Computed values

An In_Ge center in TaGe2 in P3212 (1 out of 18) was studied in DFT-HSE06, where its substitution energy equals 0.86 eV.

Within DFT-PBEsol, an Au_Cu center (site 1 of 2) in SrCu3 in R-3m (1 out of 24) is found to have a density of states within about 0.4 eV of the Fermi level of 0.401 states/eV per atom.

Within DFT-HSE06, a neutral Sb-on-Ga antisite (site 5 of 5) in InGa5AsSb5 in P3m1 (36-atom cell) is found to have a calculated gap between filled and empty levels of 0.000 eV, a net spin moment of the cell of 0.000 μB and a largest spin moment on one atom of 0.000 μB.

V2SiN2S2 in P-6m2 was studied in PET-MAD-S 1.6 (machine-learned potential), where its formation energy equals -1.00 eV per atom.

Within DFT-r2SCAN, S substituting for N (next to 3 Hf, 1 Sc and 2 Zr) in ScHf2ZrN4 in P2/m (1 in 16) is found to have a lattice constant a of 5.601 Å, a lattice constant b of 3.240 Å, a lattice constant c of 5.610 Å, a mean distance from the doped site to its 6 nearest neighbours of 2.460 Å and a change in volume per atom of 3.166 %.

Hf2MoSi2 in P4/mbm was studied in DFT-r2SCAN, where its volume equals 16.6 Å³ per atom.

Within DFT (LDA), the (10-10) surface of α-NiS in P63/mmc (5.9 Å film) is found to have a density of states within about 0.2 eV of the Fermi level of 0.614 states/eV per atom.

Nb3B2 in P4/mbm was studied in BEEF-vdW, where its density of states within about 0.4 eV of the Fermi level equals 0.321 states/eV per atom.

Within DFT-r2SCAN, chalcopyrite CdSiAs2 is found to have a volume of 24.0 Å³ per atom.

Within r²SCAN+D3(BJ), ordered HfSe0.25S0.25Te1.5 in P3m1 is found to have a density of 7.510 g/cm³, a mean distance to the nearest neighbour of 2.749 Å, a lattice constant a of 7.772 Å, a lattice constant c of 6.723 Å, a mean distance from Se to its 3 nearest neighbours of 2.695 Å and a mean distance from S to its 3 nearest neighbours of 2.554 Å.

Within vdW-DF, NaLiPdZnO4 in P2/m is found to have a volume of 11.1 Å³ per atom.

Within r²SCAN-L, a V_Sc⁰ center in MgSc2Br6 in C2/m (supercell of 27 atoms) is found to have a density of states within about 0.4 eV of the Fermi level of 0.462 states/eV per atom.

Within PBEsol+DMFT, Sr2CuO2F2 in Fmmm (remark: doubtful: the run may have ended in a false, metastable or unconverged electronic or spin state) is found to have a largest lasting moment of a d shell in the paramagnet of 0.228 μB, a largest instantaneous moment of a d shell of 0.773 μB and a mass enhancement of the quasiparticles of 1.929.

Within HISS, the AgZnVO4 (100) surface in I-4 (thickness t = 5.1 Å) (remark: doubtful: it includes the strain energy of another functional's geometry) is found to have a surface energy of 0.46 J/m².

YMoN3 in P21/m was studied in DFT-r2SCAN, where its electron effective mass equals 0.87 electron masses.

A neutral Pd vacancy (5-fold site) in Ba2Pd3Ga4Sn in C222 (30-atom cell, from the pure elements) was studied in MACE-MPA-0 (machine-learned potential), where its formation energy equals 1.72 eV.

CsK2Br3 in P-3m1 was studied in DFT-r2SCAN, where its electron effective mass equals 0.39 electron masses.

Within HISS, a Sb_Ta center in A15 Ta3Sn (1 out of 24) is found to have a density of states within about 0.4 eV of the Fermi level of 0.493 states/eV per atom.

Within r²SCAN+D3(BJ)-ATM, a B_C center (4-fold site) in GeSi3C3Sn in Amm2 (1 out of 12) is found to have a density of states within about 0.4 eV of the Fermi level of 0.060 states/eV per atom.

Within DFT-HSE06, the Mg3Zn2In (110) surface in P4/mmm (thickness t = 6.9 Å) (remark: doubtful: the cells may differ in a second way, such as a distortion that only some of them made, so their differences needn't come from the stated change) is found to have a work function of 3.97 eV.

the Cs2SnBr4I2 (100) surface in I4/mmm (thickness t = 7.9 Å) was studied in PET-OMat-S+D3(BJ) (machine-learned potential), where its surface energy equals 0.15 J/m².

the HfNiGe (10-10) surface in P63mc (thickness t = 3.5 Å) was studied in BEEF-vdW (remark: doubtful: it includes the strain energy of another functional's geometry), where its surface energy equals 1.96 J/m².

A Sr_Ca center in Ca2Pd3Zn in R-3m (1 out of 8) was studied in MACE-MPA-0 (machine-learned potential), where its substitution energy equals 0.35 eV.

Experiment gives undoped Te (trigonal, P3121) a band gap of 0.32 eV (quoted from earlier literature). A Sn_Te center in Te in P3121 (1 out of 27) was studied in DFT-HSE06, where its calculated widest gap near the Fermi level equals 0.262 eV and its calculated gap between filled and empty levels equals 0.000 eV.

Within DFT-PBEsol, the OsTlO3 (11-20) surface in R-3 (thickness t = 5.4 Å) is found to have an electron affinity of 3.26 eV.

A (11-20)-oriented slab of Au2InSn (approximately 8 Å thick, indexed in the ordered unit cell, with Bi on the outermost In sites) was studied in HSE03, where its density of states within about 0.2 eV of the Fermi level equals 0.380 states/eV per atom.

Within r²SCAN+D3(BJ), a Ru_Bi center in Ba2BiTaO6 in C2/m (1 out of 4) is found to have a net spin moment of the cell of 1 μB and a largest spin moment on one atom of 0.673 μB.

Within DFT-r2SCAN, C substituting for N (next to 3 Mo and 3 W) in WMo2CrN4 in P-6m2 (1 in 16) is found to have a density of states within about 0.4 eV of the Fermi level of 0.509 states/eV per atom.

ordered Cd0.2Hg0.8Se0.6S0.4 in P1 was studied in BEEF-vdW, where its energy of mixing from CdHg4Se5 and CdHg4S5 in the I-4 structure equals 5.351 meV/atom.

A V_Y⁰ center in YCuSi in P63/mmc (pure-element reservoirs, 24-atom supercell) was studied in DFT-HSE06 (remark: doubtful: it includes the strain energy of another functional's geometry), where its formation energy equals 4.89 eV.

An In_Ca center in CaMnF5 in C2/c (1 out of 4) was studied in DFT-r2SCAN (remark: not the ground state), where its lattice constant a equals 8.918 Å, its lattice constant b equals 6.549 Å, its lattice constant c equals 7.612 Å, its mean distance from the doped site to its 7 nearest neighbours equals 2.157 Å and its change in volume per atom equals -0.783 %.

A Ta_Co⁰ center (next to 8 Co, 1 Nb and 3 Ta) in ordered Ta0.75Nb0.25Co3 in P-6m2 (supercell of 48 atoms) was studied in DFT-r2SCAN, where its mean outward shift of the defect site's first shell of neighbours equals 0.072 Å and its largest shift of a host atom equals 0.167 Å.